First-principles data

MgLuAlO4 (R3m), (11-20) surface, 6.7 Å film by DFT (PBEsol) → surface energy per unit area 1.20 J/m^2
Al5 Cu1 Ni2 Ti2 (No. 127) by EAM (force field) (remark: without LO-TO splitting) → highest Γ-point phonon frequency 331 cm⁻¹
Ag3 As2 Ca3 Sb1 (No. 157), Au dopant on an Ag site (Au_Ag), 1 in 18 by HSE06 hybrid DFT → substitution energy E_sub -0.08 eV
Ca1 Ga2 Rh3 (No. 191), neutral H at an interstitial site (H_i), 36-atom cell by DFT-LDA → N(E) within ~0.4 eV of EF 0.567 states/eV per atom
full-Heusler Ba2AuSb(1 1 0), 8.6 Å film by r2SCAN meta-GGA → surface energy per unit area 0.50 J/m^2
Y2C electride (R-3m), (11-20) surface, 8.9 Å film by DFT-LDA → WF 2.92 eV; vs expt.: Y2C (R-3m): work function 2.9 eV (polycrystal, photoelectron spectroscopy)
Ni1 Pd3 Si4 (No. 6) by r2SCAN meta-GGA → average distance d_avg from Si to the 6 nearest atoms 2.475 angstrom
Al1 Pd1 Ti1 (No. 194), neutral Al-site vacancy (V_Al), 36-atom cell by HSE06 hybrid DFT → N(E) within ~0.4 eV of EF 0.463 states/eV per atom